Calculated properties

Cu3AsSe4 in I-42m
functional: r²SCAN
E_f: -0.20 eV atom⁻¹
experiment: formation enthalpy = -157.2 kJ/mol (298 K, EMF)

ordered Mg₀.₅Cd₀.₅Te in I4̄2d, #122, antimony dopant on a tellurium site
functional: r2SCAN+rVV10, against HSE06's band edges
donor depth below Ec: 2.17 eV
dopant acceptor ionisation energy from the valence-band edge: 0.81 eV
deepest defect level measured from the nearest band edge: 0.81 eV

SrYS2 in P4/nmm
functional: r2SCAN+rVV10
shear modulus μ: 46 GPa
Young's modulus E: 114 GPa

Ti₁₈Ta₂O₄₁ in C2, #5
functional: r2SCAN+U
weight fraction released as O₂ in the first step: 0.9 %

MgBeS₂(101) surface in I4̄2d, #122
functional: r²SCAN
E_surf: 0.78 J m-2

Sr₂Ge in P6̄2m, #189
functional: r2SCAN-L
D_calc: 4.09 g/cc
electronic density of states at the Fermi level N(EF): 0.02 per eV per atom

Ba₂NbO₄ in I4/mmm, #139
functional: r2SCAN+rVV10
bulk modulus B: 128 GPa

Ni8Cu3Ga4Sn2Ge2 in Pm
functional: r²SCAN
E_f: -0.22 eV atom⁻¹

In₂Se₃ in I4₁/amd, #141
functional: HSE06
theoretical band gap with SOC: 1.02 eV
experiment: In2Se3 (alpha (3R), rhombohedral layered, R3m): band gap = 1.25 eV (300 K, scanning tunnelling spectroscopy)

Na₂Nd₂Cu(BO₃)₃ in Ima2, #46
functional: r²SCAN
mean atomic volume: 12.0 A^3/atom

ordered Mg₀.₇₅Zn₀.₂₅Te in P4̄3m, #215
functional: r²SCAN
mean atomic volume: 32.4 A^3/atom

TbCu₂Al in Fm3̄m, #225
functional: PBEsol
bulk modulus B: 105 GPa

K₂Si₂O₅ in P2₁/c, #14
functional: r²SCAN
E_f: -2.74 eV atom⁻¹
experiment: K2Si2O5 (phase not stated): formation enthalpy = -2508.7 kJ/mol (298 K)

Ni₂PtSi₆ in Immm, #71
functional: LDA
E_f: -0.46 eV atom⁻¹

PbGa₁₅RhSn₇O₄₀ in P1, #1
functional: r2SCANh
E_f: -1.84 eV atom⁻¹

In2Ga3AlAs6 in P21
functional: r2SCAN+rVV10
D_calc: 5.22 g/cc
energy relative to the most stable decomposition products: 14 meV/atom
cohesive energy per atom: 3.47 eV atom⁻¹

Mg₂ZnBeTe₄ in Pmn2₁, #31
functional: HSE06
theoretical smallest direct gap: 2.82 eV

PbBi₂Sc₂SnO₁₂ in Cmm2, #35
functional: r2SCAN+rVV10
theoretical smallest direct gap: 1.04 eV

AcNi₅ in P6/mmm, #191
functional: r²SCAN
maximum atomic magnetic moment μ_max: 0.50 Bohr magnetons
net magnetization: 0.24 T
abs(P(EF)): 56 %
energy of the lowest non-ferromagnetic order relative to the ferromagnetic state: 25 meV per magnetic atom

Sr₄SnTeSe(011) surface in I2₁2₁2₁, #24
functional: r2SCAN+rVV10
remark: perhaps lowered by a distortion
E_surf: 0.69 J m-2

ScHfCo₆B₄ in Pmmm, #47
functional: r²SCAN
remark: the magnetic order is undecided
magnetization M: 0.01 μB/atom

BiMg₆ScO₉ in P2₁/m, #11
functional: r2SCAN+U
mean atomic volume: 11.8 A^3/atom

Cd₂In₂Se₅ in R3m, #160
functional: r2SCAN+rVV10
magnetization M: 0.00 μB/atom

Mg₃₀HgZnSe₃₁ in Pm, #6
functional: derived from HSE06, and from the study of doping limits (r2SCAN+rVV10, against HSE06's band edges)
energy difference between the n-type and p-type doping limits: 0.61 eV

ordered Ge₃Ir₂Te₁.₅Se₁.₅ in R3̄, #148
functional: r2SCAN+rVV10
magnetization M: 0.00 μB/atom

B20 NiSi in P2₁3, #198
functional: r2SCAN, from the Fermi surface
average plasma frequency: 2.87 eV
experiment: NiSi (Pnma): plasma energy = 3.8 eV (Drude fit to optical constants)

LaCo₂Al₃ in P6/mmm, #191
functional: r²SCAN
E_f: -0.36 eV atom⁻¹

BaMg₂CdGa₂Ge₂O₁₀F₂ in C2, #5, carriers: electrons
functional: HSE06
HSE06 conduction-band effective mass in the light-mass direction: 0.39 m_0
HSE06 conduction-band effective mass in the heavy-mass direction: 0.43 m_0
assured conduction-band density of states effective mass at the HSE06 level: 0.40 m_0
HSE06 conduction-band complexity factor: 1
assured electron complexity factor (HSE06): 1
minimum same-k energy spacing from the lowest conduction band to the next near the conduction band minimum in HSE06: 1.51 eV

LiCuO₂(101̄4) surface in R3̄m, #166
functional: r2SCAN+U+rVV10
E_surf: 1.14 J m-2

CsCuWMo₂O₁₀ in P2₁/m, #11
functional: r2SCAN+U
E_f: -1.93 eV atom⁻¹

Sc₆Zr₂WC₈ in P3̄1m, #162
functional: r²SCAN
magnetization M: 0.00 μB/atom

CaCd3S4 in Pmn21
functional: r2SCAN+rVV10
D_calc: 3.99 g/cc
energy relative to the most stable decomposition products: 94 meV/atom
cohesive energy per atom: 3.42 eV atom⁻¹